Calculated properties

formula & symmetry & system & theory & remark & net moment [μB per atom] & measured \\
\hline
BaMoP2O8 & C2/m & -1% uniaxial strain along [001] & GGA-PBEsol & - & 0.17 & - \\
FePd intermetallic & #166 & - & r2SCAN+rVV10 & - & 1.64 & Fe0.5Pd0.5 (alloy, Fm-3m): saturation moment per atom = 1.586 μB \\
Ca2CoAg & P4/mmm & -1% biaxial strain in the (001) plane & GGA-PBEsol & - & 0.15 & - \\
cubic NdCoO₃ & - & - & TPSS & doubtful & 0.42 & - \\
tetragonal FeTe & P4/nmm & - & HSE & - & 1.59 & - \\
CaMn2Se3 & P-3m1 & - & GGA-PBE & not the ground state & 1.64 & - \\
CdCoO2 & Pmmm & - & LDA (VWN) & - & 0.00 & - \\
ytterbium manganese antimonide (YbMn₂Sb₂) & #164 & biaxially strained by -3% in the (0001) plane & GGA-PBE & - & 0.00 & - \\
Gd₂SeO & #166 & - & r²SCAN & - & 0.00 & - \\
VMo₃STe₇ & #156 & - & GGA-PBE & - & 0.08 & - \\
NiGa2S4 & C2/m & +1.5% uniaxial strain along [010], other dimensions held & TPSS & - & 0.00 & - \\
MnFePd₆ intermetallic & #123 & - & LDA & - & 1.08 & - \\
iron platinum tin silicide (Fe₈Pt₄Sn₄Si) & #87 & - & GGA-PBE & - & 1.11 & - \\
Sr₄Mn₆O₁₈I & #197 & - & PBE+U & - & 0.45 & - \\
VSnSe₂S₂ & #156 & uniaxial [1-100] strain of -1.5% & optB88-vdW & - & 0.17 & - \\
yttrium bismuth iron oxide (YBi₂FeO₆) & #146 & - & GGA-PBE & - & 0.50 & - \\
Ti₃Ru₂Al₃ intermetallic & #25 & uniaxial [100] strain of -0.8% & GGA-PBE & - & 0.06 & - \\
MnAl & Pm-3m & - & GGA-PBE & - & 0.92 & - \\
manganese iron telluride (MnFeTe₂) & - & two-dimensional (2D) nanosheet, uniaxially strained in-plane by +2%, normal to a shortest lattice vector, remaining dimensions unchanged & GGA-PBEsol & - & 0.95 & - \\
rubidium chromium oxide (Rb₄Cr₂O₅) & #8 & - & r²SCAN & - & 0.00 & - \\
TiV2NbO8 & C2/m & +1% biaxial strain in the (010) plane, other dimensions held & GGA-PBE & - & 0.25 & - \\
NbAlCoNi intermetallic & #47 & in the NbRuCoNi lattice & GGA-PBEsol & - & 0.00 & - \\
ordered Rb₀.₅K₀.₅VF₅ & #26 & - & PBE+U & - & 0.00 & - \\
siderite (FeCO3) & R-3c & - & GGA-PBEsol & - & 0.80 & - \\
spinel MnTi₂O₄ & - & - & LDA & - & 0.55 & - \\
PtFe₃ intermetallic & #123 & in the MnFe₃ lattice & GGA-PBE & - & 2.10 & unstrained Fe0.75Pt0.25 (Pm-3m): saturation moment per atom = 2.15 μB \\
strontium chromium molybdenum oxide (Sr₃Cr₂MoO₉) & #194 & - & r²SCAN & - & 0.00 & - \\
MnFe₂ intermetallic & #164 & - & GGA-PBEsol & - & 1.73 & - \\
copper chromium oxide (Cu₈CrO₆) & #185 & - & r²SCAN & - & 0.13 & - \\
RbMn3As5O19 & Cm & - & PBE+U & - & 0.32 & - \\
FeCu₂ intermetallic & #225 & - & r²SCAN & - & 1.05 & - \\
sodium iron oxide (Na₂FeO₄) & #63 & (001) in-plane biaxial strain of -2.4%, no out-of-plane cell relaxation & r²SCAN & - & 0.29 & - \\